{"formula": "Ti₂AlC MAX phase", "xc": "BLYP", "modulus of elasticity in shear (isotropic) [GPa]": 101, "tensile modulus (isotropic) [GPa]": 239, "aggregate Poisson's ratio": 0.178, "C11 [GPa]": 274, "C12 [GPa]": 55.4, "C13 [GPa]": 53.1, "lab value": "shear modulus = 118.8 GPa (polycrystal, 298 K, resonant ultrasound spectroscopy), Young's modulus = 278 GPa (polycrystal, resonant ultrasound spectroscopy), Poisson's ratio = 0.19"}